Simulation summary

wurtzite germanium carbide (+2% biaxial strain parallel to (0001)) was studied in PET-OMAD-S+D3(BJ) (machine-learned potential), where its isotropic average of the lattice thermal conductivity tensor at 300 K equals 208.4 W/m·K, its 300 K lattice thermal conductivity (LTC) transverse to the c axis equals 210.2 W/m·K, its phonon thermal conductivity along the c-axis at 300 K equals 204.9 W/m·K and its directionally averaged lattice thermal conductivity at 300 K without isotope scattering equals 741.2 W/m·K.
CaZn2P2 [P-3m1] (at 20 GPa) was studied in PET-MAD-S 1.6+D3(BJ) (machine-learned potential), where its isotropic average of the lattice thermal conductivity tensor at 300 K equals 14.31 W/m·K, its 300 K lattice thermal conductivity (LTC) transverse to the c axis equals 15.59 W/m·K, its phonon thermal conductivity along the c-axis at 300 K equals 11.76 W/m·K and its directionally averaged lattice thermal conductivity at 300 K without isotope scattering equals 15.04 W/m·K. Experimentally, CaZn2P2 (P-3m1) at ambient pressure has a thermal conductivity of 3.3 W/(m K) (295 K, experimental lattice thermal conductivity).
Within PET-OMat-S+D3(BJ) (machine-learned potential), zinc monoxide (+0.75% biaxial strain parallel to (0001)) is found to have an isotropic average of the lattice thermal conductivity tensor at 300 K of 46.47 W/m·K, a 300 K lattice thermal conductivity (LTC) transverse to the c axis of 43.71 W/m·K, a phonon thermal conductivity along the c-axis at 300 K of 51.98 W/m·K and a directionally averaged lattice thermal conductivity at 300 K without isotope scattering of 51.37 W/m·K. As measured, unstrained ZnO (P63mc) has a thermal conductivity of 0.6 W/(cm K) and a thermal conductivity of 54 W/(m K) (single crystal, along c, 300 K). As measured, unstrained ZnO (wurtzite, P63mc) has a thermal conductivity of 60 W/(m K) (in the basal plane).
orthorhombic ferrous disulfide was studied in PET-OMAD-S+D3(BJ) (machine-learned potential), where its isotropic average of the lattice thermal conductivity tensor at 300 K equals 73.31 W/m·K and its directionally averaged lattice thermal conductivity at 300 K without isotope scattering equals 78.50 W/m·K. Experiment gives FeS2 (pyrite, Pa-3) a thermal conductivity of 37.9 W/(m K) (273 K).
cubic ordered Ga0.75Al0.25P [P-43m] was studied in PET-MAD-S 1.6 (machine-learned potential), where its isotropic average of the lattice thermal conductivity tensor at 300 K equals 51.48 W/m·K and its directionally averaged lattice thermal conductivity at 300 K without isotope scattering equals 53.27 W/m·K.
Within GGA-PBEsol, zincblende gallium mononitride is found to have an isotropic average of the lattice thermal conductivity tensor at 300 K of 206.0 W/m·K and a directionally averaged lattice thermal conductivity at 300 K without isotope scattering of 287.3 W/m·K. As measured, GaN (P63mc) has a thermal conductivity of 2 W/(cm K) (approximate).
rocksalt magnesium monosulfide [Fm-3m] (at 5 gigapascals) was studied in PET-MAD-S 1.6 (machine-learned potential), where its isotropic average of the lattice thermal conductivity tensor at 300 K equals 31.03 W/m·K and its directionally averaged lattice thermal conductivity at 300 K without isotope scattering equals 33.56 W/m·K.
Within PET-OMat-S (machine-learned potential), zinc-blende CdSe [F-43m] (at 1.5 GPa) is found to have an isotropic average of the lattice thermal conductivity tensor at 300 K of 9.791 W/m·K and a directionally averaged lattice thermal conductivity at 300 K without isotope scattering of 10.16 W/m·K. As measured, CdSe (wurtzite, P63mc) at ambient pressure has a thermal conductivity of 6.2 W/(m K) (single crystal).
ScAgSe2 [P-3m1] (+1.5% biaxial strain in the (0001) plane) was studied in PET-OMAD-S (machine-learned potential), where its isotropic average of the lattice thermal conductivity tensor at 300 K equals 0.936 W/m·K, its 300 K lattice thermal conductivity (LTC) transverse to the c axis equals 1.074 W/m·K, its phonon thermal conductivity along the c-axis at 300 K equals 0.659 W/m·K and its directionally averaged lattice thermal conductivity at 300 K without isotope scattering equals 0.937 W/m·K.
Within PET-OMat-S (machine-learned potential), hexagonal diamond Si [P63/mmc] (at 2 GPa) is found to have an isotropic average of the lattice thermal conductivity tensor at 300 K of 111.4 W/m·K, a 300 K lattice thermal conductivity (LTC) transverse to the c axis of 113.5 W/m·K, a phonon thermal conductivity along the c-axis at 300 K of 107.1 W/m·K and a directionally averaged lattice thermal conductivity at 300 K without isotope scattering of 117.2 W/m·K. As measured, Si (Fd-3m) at ambient pressure has a thermal conductivity of 149 W/(m K) (from heat flux at 100 K/cm gradient). As measured, Si (diamond, Fd-3m) at ambient pressure has a thermal conductivity of 1.45 W/(cm K) (300 K).
ZrO2 [P42/nmc] was studied in PET-OMat-S (machine-learned potential), where its isotropic average of the lattice thermal conductivity tensor at 300 K equals 3.756 W/m·K, its 300 K lattice thermal conductivity (LTC) transverse to the c axis equals 4.052 W/m·K, its phonon thermal conductivity along the c-axis at 300 K equals 3.164 W/m·K and its directionally averaged lattice thermal conductivity at 300 K without isotope scattering equals 3.764 W/m·K. Experimentally, ZrO2 (P42/nmc) has a thermal conductivity of 3 W/(m K) (tetragonal, ceramic, yttria-stabilised (Y-TZP)) and a thermal conductivity of 2.5 W/(m K) (tetragonal, ceramic, 293 K, Y2O3-stabilised (Y-TZP)).
trigonal Mg2CaAs2 [P-3m1] (+0.75% biaxial strain parallel to (0001)) was studied in PET-MAD-S 1.6 (machine-learned potential), where its isotropic average of the lattice thermal conductivity tensor at 300 K equals 6.287 W/m·K, its 300 K lattice thermal conductivity (LTC) transverse to the c axis equals 6.873 W/m·K, its phonon thermal conductivity along the c-axis at 300 K equals 5.116 W/m·K and its directionally averaged lattice thermal conductivity at 300 K without isotope scattering equals 6.373 W/m·K.